Simulation summary

- Al4 Cu1 Rh5 in #123, neutral Rh_Al (8-fold site), 40-site supercell, all Δμ = 0 relative to the elemental phases: r2SCAN+SOC (remark: doubtful: it includes the strain energy of another functional's geometry) E_form 3.53 eV
- Se2 Ta2 Te4 W1 in #156, Br_Se (site 1 of 2), 1 in every 8 substituted: HSE06 (remark: doubtful: the cells may differ in a second way, such as a distortion that only some of them made, so their differences needn't come from the stated change) density of states N(E) averaged over approximately EF ± 0.4 eV 0.463 states/eV per atom
- Mo1 Ta2 in #129, (001) face, 9.8-Å-thick slab: LDA WF 3.76 eV
- Al3 Cu2 Pt3 in #99, Cd_Cu (next to 8 Al and 4 Pt), 1 in every 8 substituted: PBEsol substitution energy 0.72 eV
- Au2 Pt1 in #139, neutral Au_i, 27 atoms per supercell: PBEsol (remark: doubtful) density of states N(E) averaged over approximately EF ± 0.4 eV 0.578 states/eV per atom
- Cd3S2Te in Imm2, (010) surface, 19.3 Å film: r²SCAN ionization energy 5.49 eV
- rock-salt ScS in Fm-3m, B substituting for S, 6.25% B: HSE06 density of states N(E) averaged over approximately EF ± 0.4 eV 0.433 states/eV per atom
- Ge3 Zr1 in #63: PBEsol+D3(BJ) formation enthalpy -0.55 eV per atom
- Ba3 In2 O6 in #139: PBEsol theoretical band gap Eg 0.95 eV; vs measured: band gap 2.8 eV (tetragonal, powder)
- CaNiGa4 in Pmma, neutral Ga vacancy (next to 2 Ca, 8 Ga and 2 Ni), 24-atom cell, from the pure elements: PBEsol E_form 0.33 eV
- ordered YOBr0.5I0.5 in #99: MACE-MPA-0+D3(BJ) (machine-learned potential) (remark: doubtful: it relaxed to a cell whose proportions differ from the given one's by over 8%; without LO-TO splitting) ω_max(Γ) 506 1/cm
- skippenite (Bi2Se2Te), Ag_Bi, 1 in every 14 substituted: r2SCAN+D3(BJ) (remark: doubtful) substitution energy 1.81 eV
- Al5 Sc6 Zn1 in #65, (010) face, 14.2-Å-thick slab: r2SCAN+D3(BJ) WF 3.70 eV
- Co1 Mn1 Te2 in #115, two-dimensional structure, number of layers: 1: r2SCAN+rVV10 (remark: doubtful) WF 4.84 eV
- Sr3Mg2Cu2As4 in P-3m1, In substituting for Mg, 1 in 8: LDA (remark: doubtful: it includes the strain energy of another functional's geometry) substitution energy 1.53 eV
- As2 S1 Sc3 in #71: AM05 (remark: doubtful: it includes the strain energy of another functional's geometry) formation enthalpy -1.65 eV per atom
- O2 Se3 Y4 in #12, P_Se (6-fold site), 1 in every 9 substituted: r²SCAN substitution energy -0.25 eV
- KHgS in C2/m: r²SCAN cell volume per atom 28.3 Å^3/atom
- MgZrSb, (100) film, about 11 Å thick (on the ordered crystal's own axes), with Zn for the outermost Mg: HSEsol WF 4.02 eV
- sodium monophosphide, (001)-oriented film, approx. thickness 10 Å, K instead of the outermost Na: HSE06 theoretical band gap Eg 1.09 eV
- Rb2VAs2 in Ibam: GAM largest single-site spin moment (m_max) 1.583 Bohr magnetons
- HfTe in P4/nmm, Bi substituting for Hf, 1 in 16: r2SCAN+SOC (remark: doubtful: it includes the strain energy of another functional's geometry) substitution energy 2.01 eV
- PdAu5InSb in Amm2: PBEsol formation enthalpy -0.12 eV per atom
- Ba2 Cl1 In1 O3 in #129, (100) face, 6.3-Å-thick slab: HSE06 theoretical direct band gap 3.034 eV
- Li2 Ni1 O2 in #164, (0001) face, 14.8-Å-thick slab: LDA+U+SOC CBM depth below vacuum 1.22 eV
- N8 U1 W3 in #221: r²SCAN nearest-neighbor distance averaged over all atoms 2.147 Å, lattice parameter a 4.987 Å, average distance d_avg from U to the 8 nearest atoms 2.219 Å, average distance d_avg from W to the 8 nearest atoms 2.140 Å
- As5 B6 Sb1 in #6, Al_B (site 6 of 6), 1 in every 24 substituted: r²SCAN substitution energy 0.51 eV
- ordered GaSe0.75S0.25 in #8: HSE06@PBE theoretical direct band gap 1.894 eV
- H2 Li1 N1 in #15: GW (G₀W₀@r2SCAN) theoretical band gap Eg 5.24 eV
- YbHgSn in P63mc, (11-20) surface, 4.8 Å film: PBEsol (remark: doubtful: the cells may differ in a second way, such as a distortion that only some of them made, so their differences needn't come from the stated change) density of states N(E) averaged over approximately EF ± 0.2 eV 1.761 states/eV per atom
- Fe6 In2 Pb3 Sn1 in #44: r²SCAN (remark: not the ground state) theoretical band gap Eg 0.00 eV
- Al1 As1 B3 P3 in #6, neutral V_As, 32 atoms per supercell: r²SCAN theoretical electronic gap between occupied and empty levels 0.000 eV